DFT results

MACE-MPA-0 (machine-learned potential) predicts that Lu3Zr (Pm-3m) has an average volume per atom of 27.3 Å³/atom. r2SCAN meta-GGA predicts that CuPS3 (P42/mnm) (at 6 GPa) has an average volume per atom of 18.1 Å³/atom. r2SCAN meta-GGA gives RbBrF (No. 139) an average volume per atom of 26.7 Å³/atom. SevenNet-0 (machine-learned potential) gives CoZrF6 (R-3) (at 3 GPa) an average volume per atom of 13.1 Å³/atom. Experimentally, CoZrF6 (Fm-3m) at ambient pressure has a volume of 15.93 Å³/atom (diffraction). GGA-PBEsol predicts that Ba5N2S2 (No. 12) has an average volume per atom of 28.7 Å³/atom. r2SCAN meta-GGA predicts that VNi6Bi (No. 123) (-2% biaxial strain parallel to (001)) has an average volume per atom of 12.1 Å³/atom. DFT-LDA gives RhAl7 (No. 123) an average volume per atom of 14.9 Å³/atom. r2SCAN meta-GGA gives Ca2GeSi (No. 38) an average volume per atom of 24.1 Å³/atom.